Computed values

- lanthanum silver silicide LaAgSi (space group Immm, no. 71): HSE06 hybrid DFT computed band-gap energy 0.0 eV
- GdVO$_{8}$Se$_{2}$ (space group P2$_{1}$/m, no. 11): r2SCAN meta-GGA computed band-gap energy 1.9 eV
- CuCdCl$_{4}$·4H$_{2}$O (space group P$\bar{1}$, no. 2): HSE06 hybrid DFT computed band-gap energy 3.6 eV
- scandium americium tantalum oxide ScAm$_{2}$TaO$_{6}$ (space group P2$_{1}$/c, no. 14): HSE06 hybrid DFT computed band-gap energy 1.2 eV
- SmBr$_{2}$F (space group R3m, no. 160): HSE06 hybrid DFT (remark: 4f levels left out) computed band-gap energy 4.8 eV
- Pb$_{3}$P$_{2}$S$_{8}$ (space group P2$_{1}$3, no. 198): HSE06 hybrid DFT computed band-gap energy 3.0 eV; vs lab value: band gap 2.4 eV (cubic acentric Pb3P2S8, powder, 300 K, UV-Vis diffuse reflectance)
- calcium cobalt nitride Ca$_{5}$Co$_{2}$N$_{6}$ (space group C2/c, no. 15): HSE06 hybrid DFT computed band-gap energy 1.7 eV
- lead europium sulfide Pb$_{2}$EuS$_{3}$ (space group P$\bar{3}$m1, no. 164): HSE06 hybrid DFT computed band-gap energy 1.0 eV